DFT results

| Formula | Symmetry | Case | Method | Remark | Result | experimental value |
|---|---|---|---|---|---|---|
| Mo1 Nb2 Ru9 | P4/mmm | - | PBE | - | V/N 14.6 Å3/atom | - |
| Ni2 Pd1 Pt1 | Cmmm | - | EAM (force field) | - | V/N 12.7 Å3/atom | - |
| Os2FeSn | Fm-3m | - | PET-OMat-S (machine-learned potential) | - | ΔEf 0.39 eV per atom | - |
| As1 Cu1 O6 V1 | Cc | - | PBEsol | - | V/N 12.9 Å3/atom | - |
| Li2ScBiS4 | C2/m | - | PBEsol | - | ⟨dNN⟩ (Sc site, 6-fold coordination) 2.601 Å | - |
| C2 Si1 Ti3 | P63/mmc | - | WC | doubtful: it includes the strain energy of another functional's geometry | ΔEf -0.96 eV per atom | - |
| SrCaAsI | Pmm2 | - | PBEsol | - | CBM effective mass 0.27 mₑ | - |
| Hf1 O6 Pb2 Ti1 | Pmm2 | - | PBEsol | - | ΔEf -2.55 eV per atom | - |
| Cd4 S3 Se1 | P3m1 | -1.5% biaxial strain parallel to (0001) | PBE | doubtful | low-frequency dielectric constant 10.3 | - |
| Ga1 Sb1 Te3 | C2/m | - | r²SCAN+D3(BJ)-ATM | doubtful: it includes the strain energy of another functional's geometry | ΔEf -0.08 eV per atom | - |
| Cu1 La2 Ni1 Sb4 | P-4m2 | - | SCAN | doubtful: it includes the strain energy of another functional's geometry | ΔEf -0.82 eV per atom | - |
| Ge1 N4 Pb2 Zr1 | Cm | - | PBEsol | - | smallest first-neighbour distance of germanium 1.838 Å; longest Ge–X distance (X = first-shell neighbor) 1.883 Å | - |
| Hf1 N8 Nb7 | P2/m | - | PBE | - | calculated bandgap 0.00 eV | - |
| Cl1 Hg1 I1 | P-4m2 | - | LDA | doubtful: it relaxed to a cell whose proportions differ from the given one's by over 8% | V/N 30.8 Å3/atom | - |
| monoclinic WO3 | P21/c | +2% biaxial strain in the (001) plane | PBEsol | - | lattice parameter along the a axis 7.768 Å; b 7.649 Å; unit-cell edge length c 7.512 Å; D_calc 6.900 g cm⁻³; average nearest-neighbor distance 1.816 Å; smallest first-neighbour distance of oxygen 1.791 Å | WO3 (monoclinic, P21/c): a = 7.297, b = 7.528, c = 7.68 Å (powder, P21/n setting, XRD Rietveld refinement, on the paper's own axes); unstrained WO3 (P21/c): density 7.16 g/cm³ (specific gravity) |
| Lu2Zr2O7 pyrochlore | - | - | PBEsol | - | Poisson's ratio (Hill) 0.277; polycrystalline P-wave velocity 6.281 km/s; speed of sound (shear waves, polycrystal) 3.489 km/s; Debye temperature from elastic constants 499.7 K | - |
| As1 B1 Bi2 In2 | P3m1 | at p = 2 GPa | PBEsol | - | electronic density of states near the Fermi level (within about 0.2 eV) 0.187 states/eV per atom | - |
| Al3 Ga1 In2 Sb6 | P3m1 | - | PBE | - | ΔEf -0.13 eV per atom | - |
| KLaHf2O6 | P4/mmm | - | HSE06 | - | calculated bandgap 5.00 eV | - |
| Sn2AsPCl2 | - | sheet | r²SCAN+SOC | - | directional harmonic mean hole mass ⟨1/mh*⟩⁻¹ 0.199 mₑ | - |
| Be12 Mn1 | I4/mmm | same cell size and shape as Be12Ti | PBE | - | average nearest-neighbor distance 2.179 Å; ⟨dNN⟩ (Mn site, 20-fold coordination) 2.668 Å | - |
| CaAgNiP2 | I-4m2 | - | BLYP | - | ΔEf -0.46 eV per atom | - |
| GeHf5N8 | I-4 | -2% biaxial strain in the (001) plane | PET-OMat-S (machine-learned potential) | - | elastic strain energy 22.94 meV atom⁻¹; ⟨σ∥⟩ (tension positive) -1.756 GPa | - |
| ZrSi7C5Ge3 | Pm | - | PBEsol | - | average Zr-site bond length (first coordination sphere) 2.512 Å | - |